First-principles data

With PET-OMAD-S (machine-learned potential), we obtain for ScHfGa4 (space group No. 216) (remark: without LO-TO splitting) a top zone-centre optical mode of 302 cm^-1.
Calculations on a 2D form of indium suboxide with r²SCAN yield a lowest q = 0 optical phonon frequency ν_opt (minus sign if imaginary) of 44.56 cm^-1.
Calculations on strontium hexafluorosilicate (space group No. 148) with r²SCAN yield a theoretical band-gap energy of 8.46 eV.
Calculations on Mg2Pd5Ag3Au2 (space group No. 8) (under 2.5 GPa pressure) with LAK yield a theoretical band-gap energy of 0.00 eV.
With GGA-PBEsol, we obtain for TaNi7 (space group No. 225) a formation enthalpy of -0.13 eV per atom.
With r²SCAN, we obtain for MoRu4Co3 (space group No. 35) an atomic volume of 12.8 Å^3/atom.
With OFR2, we obtain for ZnMn2TiO6 (space group No. 146) a magnetic moment of 0.20 μB/atom.
With GGA-PBEsol, we obtain for Na3Mg4Y (space group No. 123) an atomic volume of 27.7 Å^3/atom.
Calculations on KLiNb2O6 (space group Amm2) with SevenNet-l3i5 (machine-learned potential) yield a lowest q = 0 optical phonon frequency ν_opt (minus sign if imaginary) of -171.2 cm^-1.
With optB88-vdW, we obtain for β-quartz silica (-0.8% uniaxial deformation along [0001]) an atomic volume of 13.8 Å^3/atom. In experiments on unstrained SiO2 (P6222), the volume is 13.23 Å³/atom (diffraction).
Calculations on Cu2HgSiS2TeSe (space group No. 1) (ε_biax = -4.5% in the (001) plane, all other strains zero) with HSE yield a theoretical band-gap energy of 1.53 eV.
With r2SCAN+D4, we obtain for C18H4Cl4As4S4 (space group P-1) a CBM effective mass of 3.11 m_0.
Calculations on Mg4La4N4SO3 (space group No. 8) (biaxially strained by +4.5% in the (001) plane) with HSE yield a theoretical minimum direct band gap of 1.899 eV, a strain energy of 21.22 meV/atom and a half-trace of the in-plane stress tensor (compression negative) of 4.271 GPa.
Calculations on CrRuCo4Al2 (space group No. 166) with r²SCAN yield a density of electronic states g(E) within roughly 0.2 eV on either side of the Fermi level of 0.351 states/eV per atom, a spin polarization ratio near the Fermi energy of 90.55 %, an isotropic shear modulus μ (Hill approximation) of 107.9 GPa, an E_VRH of 276.8 GPa, a c11 of 390.6 GPa and a c12 of 140.6 GPa.
Calculations on NaAgGaAlO4 (space group C2) with r²SCAN yield a formation enthalpy of -2.10 eV per atom.
Calculations on Sr2CoGe (space group R3m) with r²SCAN yield an atomic volume of 30.9 Å^3/atom.